| Compound | Symmetry | Case | Functional | Remark | Volume per atom [A^3/atom] | expt. |
|---|---|---|---|---|---|---|
| ZrO2 | P42/nmc | +2.4% uniaxial strain along [001] | rigid-ion Morse (force field) | doubtful: this method may have relaxed the cell to another structure than the given one | 11.2 | unstrained ZrO2 (P42/nmc): volume 11.16 Å³/atom (diffraction) |
| hexagonal AlC2MoTi2 | #186 | - | r2SCAN meta-GGA | - | 12.4 | - |